Q: What does PET-OMat-S (machine-learned potential) give for TiMo2Si2Ge4 (C2)?
A: The average volume per atom is 14.9 Å³/atom.

Task: estimate the r2SCAN result for rhombohedral Ti4Bi3Sb (#146).
Answer: average volume per atom 21.1 Å³/atom

Q: What does PET-OMat-S (machine-learned potential) give for tetragonal PtAuCuIn (#119)?
A: The average volume per atom is 16.5 Å³/atom.

Task: estimate the BEEF-vdW result for α-VIr (Cmmm).
Answer: average volume per atom 13.9 Å³/atom
As measured, it has a volume of 13.67 Å³/atom (diffraction).

Task: estimate the r2SCAN result for tetragonal CoTi2Si2 (#127).
Answer: average volume per atom 13.6 Å³/atom

Q: What does PBEsol give for BaSrSn2Zn2Sb4 (Cm)?
A: The average volume per atom is 29.3 Å³/atom.

Task: estimate the r2SCAN result for monoclinic ordered Zn0.2Cd0.8Se0.4Te0.6 (#8).
Answer: average volume per atom 31.1 Å³/atom

Task: estimate the HSE06 result for orthorhombic Y2Se2Te (#71).
Answer: average volume per atom 32.1 Å³/atom

Task: estimate the r2SCAN result for Nb5Ge (Cmmm).
Answer: average volume per atom 17.5 Å³/atom

Task: estimate the PBEsol result for monoclinic SrTl2As2 (#12).
Answer: average volume per atom 29.4 Å³/atom

Task: estimate the r2SCAN0 result for Cs2Ca2PSb (P4mm).
Answer: average volume per atom 39.1 Å³/atom

Task: estimate the vdW-DF3-opt1 result for monoclinic ordered Hg0.25Mg0.25Zn0.5Te (#6).
Answer: average volume per atom 31.1 Å³/atom

Q: What does PBEsol give for tetragonal ScRu2P2 (#139)?
A: The average volume per atom is 14.5 Å³/atom.

Q: What does WC give for orthorhombic Cs2TlSb (#44)?
A: The average volume per atom is 43.1 Å³/atom.

Task: estimate the r2SCAN result for Na2PtO3 (C2/m).
Answer: average volume per atom 11.2 Å³/atom
Measurements on Na2PtO3 (C2/c) find a volume of 11.23 Å³/atom (diffraction).

Q: What does HSE06 give for BeHg4Te5 (Cm)?
A: The average volume per atom is 32.3 Å³/atom.